Formula; Symmetry; Case; Method; Result; lab value
CaSnO2; P4mm; -; r2SCAN+rVV10; electron effective mass 0.32 m₀; -
tantalum vanadium nitride TaVN2; #156; -; r2SCAN+rVV10; electronic density of states near the Fermi level (within about 0.2 eV) 0.439 states/eV per atom; -
MgSnN2; R3m; +3% uniaxial strain along [0001]; HSE; computed direct band gap 0.562 eV; unstrained MgSnN2 (alloy, Fm-3m): band gap 2.3 eV
barium zirconium titanium oxide Ba2ZrTiO6; #99; -2.4% equibiaxial strain in (001); MACE-MPA-0+D3(BJ) (machine-learned potential); "total energy per atom referenced to zero strain 14.92 meV atom⁻¹; average of the two in-plane principal stresses (tension taken as positive) -6.356 GPa"; -